trigonal S7 Se1 Sn2 V2 [P3m1] | LDA | DOS near E<sub>F</sub> (about ±0.4 eV): 0.426 states/eV per atom | spin polarization near E<sub>F</sub>: 69.56 % | maximum local spin moment: 1.070 Bohr magnetons
rhombohedral strontium zirconium nickel antimonide SrZrNi<sub>2</sub>Sb<sub>2</sub> [R3m] | SevenNet-0 (machine-learned potential) | lowest ω<sub>opt</sub>(Γ) (< 0 if imaginary): 66.29 cm⁻¹
cubic intermetallic ZrRuFeSn [F-43m], on the lattice of ZrRuFeGe | HSE06 | calculated band gap: 1.28 eV
cubic intermetallic NbIrCuAl [F-43m] | r2SCAN | a-axis lattice constant: 6.160 Å | density ρ: 10.67 g/cc | ⟨d<sub>NN</sub>⟩: 2.668 Å
monoclinic bismuth niobate [C2/c], +1.5% biaxial strain in the (010) plane | HSE06 | calculated band gap: 3.86 eV [expt.: unstrained BiNbO4 (phase not stated): band gap = 2.6 eV]
ZrV2S4 [Cm] | OFR2 | net spin moment: 0.00 μB per atom
La4PdO8 [Cmmm] | r2SCAN (remark: doubtful) | reciprocal of the direction-averaged inverse hole effective mass: 3.330 m_e
Li2TiF6 [P42/mnm], +1.6% biaxial strain in the (100) plane | evGW0@r²SCAN | calculated minimum direct energy gap: 9.554 eV
scheelite-type yttrium orthovanadate, -1.5% uniaxial strain along [001] | r2SCAN | cell volume per atom: 11.7 Å³/atom [expt.: unstrained YVO4 (I41/amd): volume = 13.28 Å³/atom (diffraction)]
orthorhombic zirconium bismuth antimonide Zr<sub>3</sub>Bi<sub>2</sub>Sb [Cmcm] | r²SCAN+SOC | calculated band gap: 0.00 eV
Cs2AgSiBr5Cl [I4mm] | PBEsol | cell volume per atom: 29.4 Å³/atom
Sc3Ti3FeBiSb [P-62c] | SevenNet-0 (machine-learned potential) | speed of sound (shear waves, polycrystal): 2.043 km/s | θ<sub>D</sub>^el: 250.9 K
Hf3PdNi2 [P4/mmm] | r²SCAN+rVV10 | DOS near E<sub>F</sub> (about ±0.2 eV): 0.859 states/eV per atom
rhombohedral calcium bismuth zirconium oxide CaBi<sub>2</sub>ZrO<sub>6</sub> [R3], at 8 GPa | HSE06 | cell volume per atom: 13.9 Å³/atom
tetragonal lead zinc sulfide PbZnS<sub>2</sub> [P4/mmm] | MACE-MPA-0 (machine-learned potential) | Voigt–Reuss–Hill shear modulus: 26.33 GPa | Young's modulus (Voigt–Reuss–Hill average): 68.97 GPa | elastic constant C<sub>11</sub>: 95.49 GPa | elastic constant C<sub>12</sub>: 48.75 GPa | elastic constant C<sub>13</sub>: 38.27 GPa | elastic constant C<sub>33</sub>: 103.0 GPa
monoclinic Ge1 Ni1 Si1 Zr2 [C2/m], -1.2% biaxial strain in the (001) plane | SevenNet-l3i5 (machine-learned potential) | cell volume per atom: 16.4 Å³/atom
orthorhombic intermetallic Ag<sub>5</sub>Al<sub>7</sub> [Amm2] | EAM (force field) (remark: doubtful: it relaxed to a cell whose proportions differ from the given one's by over 8%) | bulk modulus B<sub>0</sub>: 102 GPa
triclinic Br1 Cu2 Ga4 I1 S6 [P1] | r2SCAN | electron effective mass: 0.24 m_e
triclinic C<sub>18</sub>H<sub>10</sub>Te<sub>4</sub> [P-1] | r²SCAN+D3(BJ) (remark: doubtful: two programs disagree under rVV10) | a-axis lattice constant: 7.028 Å
rhombohedral Ge1 H12 Si1 Sr2 [R-3m], +1.2% biaxial strain in the (0001) plane | PBEsol | electron effective mass: 0.30 m_e
Ta3Ru3Ga2 [R3m] | HSEsol | DOS near E<sub>F</sub> (about ±0.2 eV): 0.407 states/eV per atom
orthorhombic tantalum selenide TaSe<sub>5</sub> [Cmcm], -1% biaxial strain in the (100) plane | optB88-vdW | DOS near E<sub>F</sub> (about ±0.4 eV): 0.365 states/eV per atom
Ag2CeN2 [P-3m1], +1.2% biaxial strain in the (0001) plane | r2SCAN | DOS near E<sub>F</sub> (about ±0.2 eV): 0.078 states/eV per atom | strain-induced change in total energy: 2.230 meV atom⁻¹ | avg. in-plane stress (+ = tension): 2.248 GPa
rhombohedral O8 Sb1 Ti3 Zn2 [R-3m], -1% biaxial strain in the (10-10) plane | GAM | DOS near E<sub>F</sub> (about ±0.4 eV): 0.384 states/eV per atom
monoclinic intermetallic Ag<sub>10</sub>AlCd [C2/m] | PBEsol | cell volume per atom: 16.7 Å³/atom
demicheleite-(Br) (bismuth sulfobromide), +2.4% biaxial strain in the (010) plane | r²SCAN+D3(BJ) (remark: doubtful) | reciprocal of the direction-averaged inverse hole effective mass: 1.138 m_e
rhombohedral aluminum nickel sulfide Al<sub>3</sub>NiS<sub>6</sub> [R-3], on the lattice of V3NiS6 | HSE06 | maximum local spin moment: 1.281 Bohr magnetons
monoclinic cesium cadmium lead oxide Cs<sub>2</sub>CdPbO<sub>4</sub> [P2/m] | B3PW91 | calculated band gap: 2.49 eV
cubic intermetallic Ta<sub>2</sub>MoOs [Fm-3m] | r2SCAN | density ρ: 16.55 g/cc | ⟨d<sub>NN</sub>⟩: 2.764 Å | a-axis lattice constant: 6.384 Å | average distance from the Os site to its 8 nearest neighbors: 2.764 Å
monoclinic Cl4 O1 Rb1 V1 [C2], on the lattice of RbVOBr4 | HSE06+D3(BJ) | calculated minimum direct energy gap: 2.730 eV
monoclinic intermetallic Mo<sub>4</sub>PtNi [Pm], on the lattice of Ru4PtNi | r2SCAN | ⟨d<sub>NN</sub>⟩: 2.612 Å | average distance from the Mo site to its 12 nearest neighbors: 2.667 Å
tetragonal Ge1 Ni2 Pd2 Si1 [P4mm] | rSCAN | DOS near E<sub>F</sub> (about ±0.2 eV): 0.148 states/eV per atom